ε-tantalum nitride [P-62m] by AM05 → computed band gap 0.00 eV; vs expt.: band gap 0 eV (ε, hexagonal, a metal, no gap)
Re4STe7 [Cm] by PET-OMat-S (machine-learned potential) (remark: doubtful: it includes the strain energy of another functional's geometry) → energy of formation 0.04 eV/atom
InGa2B2P5 [I-4m2] by DFT (PBEsol) → lattice constant a 3.579 Å, lattice constant c 26.85 Å, density 4.159 g/cm³, mean distance to the nearest neighbour 2.180 Å
AlGa2B2N5 [Imm2] by rVV10 → longest distance from Ga to its first shell of neighbours 1.962 Å
AlIn3NiTm [I4mm] by DFT (PBE) → volume 21.2 Å³/atom
wurtzite GaSb [P63mc], -0.5% biaxial strain in the (0001) plane by PBE0 → computed smallest direct gap 1.503 eV; vs expt.: GaSb (P63mc): band gap 0.84 eV (nanostructure, monochromated valence EELS onset)
Te3MoO12 [P4], with the lattice vectors of W3MoO12 by DFT (r2SCAN) (remark: doubtful) → hole mass (harmonic mean over directions) 1.904 m_e
InSc6YN8 [Cmmm], +4.5% biaxial strain parallel to (001) by DFT (PBE) → mean electron mass 0.27 m_e